MACE-MPA-0 (machine-learned potential) run on rhombohedral Y6BiO12 (R-3), biaxial ε∥ = -4.5%, (11-20) plane finished: volume = 13.7 Å³ per atom
PBEsol run on rhombohedral AgHg2Ga (R3m) finished: volume = 19.7 Å³ per atom
rev-vdW-DF2 run on tetragonal NiCoS2 (P-4m2) (remark: not the ground state; doubtful) finished: volume = 15.8 Å³ per atom
BEEF-vdW run on cubic cadmium difluoride finished: volume = 14.1 Å³ per atom [expt.: volume = 13.03 Å³/atom (diffraction)]
LDA run on rhombohedral LuZrPSe (R3m) finished: volume = 19.5 Å³ per atom
HSE06 run on Heusler GdPd2In finished: volume = 19.8 Å³ per atom [expt.: volume = 19.27 Å³/atom (diffraction)]
r²SCAN+D4 run on Na3H2F (I4/mmm) finished: volume = 13.0 Å³ per atom
PBEsol run on triclinic CsVSSe2 (P-1) finished: volume = 28.0 Å³ per atom
MACE-MPA-0 (machine-learned potential) run on tetragonal Pd3CuGa2 (P4/mmm) finished: volume = 14.5 Å³ per atom
HSE06 run on tetragonal Mo3Cu2 (I4/mmm) finished: volume = 14.1 Å³ per atom
r²SCAN run on rhombohedral SrNiF6 (R-3m) finished: volume = 12.1 Å³ per atom [expt.: volume = 12.02 Å³/atom (diffraction)]
r²SCAN+rVV10 run on trigonal Sc2NiGa3 (P3m1) finished: volume = 16.8 Å³ per atom
vdW-DF3-opt2 run on tetragonal TiMoSb (I4mm) finished: volume = 17.3 Å³ per atom
optB88-vdW run on orthorhombic YSeI (Pmmn) finished: volume = 35.3 Å³ per atom
HSE06 run on triclinic ordered ZnGePSb0.5As0.5 (P1) finished: volume = 22.7 Å³ per atom
PET-OMat-S (machine-learned potential) run on hexagonal TiSn (P6/mmm) finished: volume = 22.7 Å³ per atom
PET-OMat-S (machine-learned potential) run on InGa5P6 (R3) finished: volume = 21.7 Å³ per atom
HSE06 run on tetragonal BaAu2P4 (I4/mmm) finished: volume = 21.6 Å³ per atom [expt.: BaAu2P4 (Fddd): volume = 22.54 Å³/atom (293 K, diffraction)]
PBEsol+U run on CdHgZn2S4 (R3m) finished: volume = 21.6 Å³ per atom
AM05 run on rhombohedral CaBi2ZrO6 (R3), at p = 6 GPa finished: volume = 14.2 Å³ per atom
r²SCAN+D4 run on tetragonal strontium selenate (I4_1/a) finished: volume = 13.8 Å³ per atom [expt.: SrSeO4 (P21/c): volume = 14.52 Å³/atom (diffraction)]
HSE06 run on tetragonal SrAuGa3 (I4mm) finished: volume = 21.4 Å³ per atom
HISS+SOC run on tetragonal TiAuSi2 (P4/mmm) finished: volume = 14.7 Å³ per atom
SG4 run on trigonal Pd2Ga3 (P-3m1) finished: volume = 16.0 Å³ per atom